Computed values

## CsGaCl3 (P-1), (010) facet, slab thickness = 13.3 Å
r2SCAN results
remark: doubtful: it includes the strain energy of another functional's geometry
E_surf: 0.12 J m⁻²

## TaW4Mo4 (I4/mmm)
PBEsol results
formation enthalpy: -0.07 eV/atom

## La4YSe5 (I4/mmm), Cl substituting for Se (next to 6 La), 1 in 25
mBEEF results
remark: doubtful: it includes the strain energy of another functional's geometry
substitutional energy: 0.73 eV

## NaMnSi2O6 clinopyroxene, Pt incorporated on the Mn sublattice, 1 of 4 replaced
optPBE-vdW results
net spin magnetisation per cell: 13 μB
highest spin magnetic moment among all atomic sites: 4.358 μB

## MnCu3Al4 (P4/mmm)
HSE06 results
net magnetic moment μ: 0.38 Bohr magnetons per atom

## ordered K0.5Na0.5MgBi (P4mm), Te incorporated on the Bi sublattice (site 1 of 2), 1 of 8 replaced
MACE-MPA-0 (machine-learned potential) results
substitutional energy: -1.07 eV

## InP (indium monophosphide) (P42/mnm)
PBEsol results
V/N: 26.8 Å^3/atom
observed: InP (F-43m): volume = 25.27 Å³/atom (diffraction)

## Cr3N2 (R-3c), (0001) facet, slab thickness = 9.4 Å
PBEsol results
theoretical electronic band gap: 0.00 eV

## chalcopyrite AgGaS2 (I-42d), Cr substituting for Ag, 1 in 8
N12 results
net spin magnetisation per cell: 4.926 μB
highest spin magnetic moment among all atomic sites: 3.937 μB

## TaVO5 (Pnma), Hf substituting for V, 1 in 4
PBEsol results
theoretical maximum bandgap in the neighbourhood of the Fermi energy: 2.357 eV
theoretical energy separation between the highest filled and lowest empty states: 0.000 eV

## PtCu (I41/amd)
r²SCAN+SOC results
electronic DOS in a window of about ±0.2 eV centered on the Fermi energy: 0.676 states/eV per atom
mean Fermi velocity ⟨vF⟩: 2.453 10⁵ m/s

## Cs2CuBrCl6 (I4/mmm)
PBEsol results
Hill shear modulus: 7.02 GPa
Young's modulus (Voigt–Reuss–Hill average): 18.31 GPa
elastic stiffness coefficient c11: 27.25 GPa
elastic stiffness coefficient c12: 20.09 GPa
elastic stiffness coefficient c13: 3.26 GPa

## SrPt4P6 (C2/c)
r2SCAN results
V/N: 17.4 Å^3/atom

## SrRhGeSi2 (I4mm), neutral Rh monovacancy, 25-atom simulation cell
PBEsol results
electronic DOS in a window of about ±0.4 eV centered on the Fermi energy: 0.364 states/eV per atom

## Fe4Co (Fmmm), (010) surface, 5.9 Å film
PBEsol results
net magnetic moment μ: 2.42 Bohr magnetons per atom

## Ir3Si (I4/mcm), Bi incorporated on the Si sublattice, 1 of 8 replaced
r²SCAN+rVV10 results
electronic DOS in a window of about ±0.4 eV centered on the Fermi energy: 0.517 states/eV per atom

## ScCoFeGe2 (I-4m2), (100) facet, slab thickness = 3.9 Å
HSE06 results
electronic DOS in a window of about ±0.2 eV centered on the Fermi energy: 0.329 states/eV per atom
spin polarisation in the vicinity of the Fermi level: 33.25 %
highest spin magnetic moment among all atomic sites: 2.877 μB

## Fe4PdNi5 (Pmmm), (110) facet, slab thickness = 4.1 Å
LDA results
net magnetic moment μ: 1.55 Bohr magnetons per atom

## SrBi2O6 (P-31m), Au incorporated on the Bi sublattice, 1 of 6 replaced
HSE06 results
theoretical maximum bandgap in the neighbourhood of the Fermi energy: 3.005 eV
theoretical energy separation between the highest filled and lowest empty states: 3.005 eV
observed: undoped SrBi2O6 (P-31m): optical gap = 2.0 eV (diffuse reflectance)

## Hf5ZrC6 (P-3m1), neutral H in an interstitial position, 36-atom cell, chemical potentials of the pure elements
PET-OMAD-S (machine-learned potential) results
formation energy E_f: 0.40 eV

## L12 TiIr3, Pt incorporated on the Ti sublattice, 1 of 8 replaced
PBEsol results
substitutional energy: 3.56 eV

## Pd5Se2 (C2/c)
r2SCAN results
shortest interatomic distance: 2.463 angstrom

## Zr3TiN4 (P-1), neutral Zr-on-Ti antisite, 32-atom cell
r²SCAN+D3(BJ)-ATM results
electronic DOS in a window of about ±0.4 eV centered on the Fermi energy: 0.357 states/eV per atom

## YScIrZn, (110)-oriented slab, thickness ≈ 10 Å
HSE06 results
electronic DOS in a window of about ±0.2 eV centered on the Fermi energy: 0.600 states/eV per atom

## Y3PdIn5 (P31m), neutral In on the Y site, 27-atom simulation cell
HSE06 results
electronic DOS in a window of about ±0.4 eV centered on the Fermi energy: 0.291 states/eV per atom

## LuBiO4 (P2/c), (001) facet, slab thickness = 10.8 Å
vdW-DF2 results
theoretical electronic band gap: 0.92 eV

## Ta3NbW5 (Imm2)
PBEsol results
formation enthalpy: -0.07 eV/atom

## TaW3Mo4 (P2/m)
r2SCAN results
V/N: 16.0 Å^3/atom

## Pt2Si (I4/mmm)
rev-vdW-DF2 results
electronic DOS in a window of about ±0.4 eV centered on the Fermi energy: 0.276 states/eV per atom

## Mo3Cr (P4/mmm), (110) facet, slab thickness = 4.3 Å
LDA results
remark: doubtful
electronic DOS in a window of about ±0.2 eV centered on the Fermi energy: 1.178 states/eV per atom

## Hf3Pd4Ge2Si2 (C2/m), neutral Si on the Pd site, 33-atom simulation cell
HSE06 results
electronic DOS in a window of about ±0.4 eV centered on the Fermi energy: 0.285 states/eV per atom

## KSr2RuO5 (Immm), (010) surface, 6.1 Å film
HSE06 results
remark: not the ground state
highest spin magnetic moment among all atomic sites: 1.670 μB